(001) EuPtGe surface (space group P213, no. 198), 9.7 Å thick film by HISS → calculated band gap 0.0 eV [experiment: bulk EuPtGe (P213): band gap 0 eV (metallic, no gap)]
(001) Mn3CoSi surface (space group P213, no. 198), 6.0 Å thick film by hybrid DFT (HSE06) → calculated band gap 0.0 eV
(110) WPt5Cu4 surface (space group P4/mmm, no. 123), 5.9 Å thick film by HISS → calculated band gap 0.0 eV
Ba2Se3 (space group I41md, no. 109) by hybrid DFT (HSE06) → calculated band gap 1.6 eV
(11-20) Sc2SbTe surface (space group P63/mmc, no. 194), 8.2 Å thick film by hybrid DFT (HSE06) → calculated band gap 0.0 eV
MgCo2AsP (space group Fmm2) by DFT (PBEsol) → calculated band gap 0.0 eV
Ca2ScPd3, (101) film, around 10 Å in thickness, indices relative to the ordered structure's axes, outermost Ca exchanged for Sr by MVS → calculated band gap 0.0 eV
La4CoTe2 (space group I4/mmm), (100) surface, 4.8 Å film by hybrid DFT (HSE06) → calculated band gap 0.0 eV
Ge4S2SeTe (space group R3m), (11-20) surface, 9.8 Å film by hybrid DFT (HSE06) → calculated band gap 1.2 eV
WPtAu (space group P4/nmm, no. 129) by hybrid DFT (HSE06) → calculated band gap 0.0 eV
MgTiCuIn (space group P4mm, no. 99) by BEEF-vdW → calculated band gap 0.0 eV
KLi2Sb, (010) film, around 14 Å in thickness, indices relative to the ordered structure's axes, outermost Li exchanged for Na by DFT (PBEsol) → calculated band gap 0.5 eV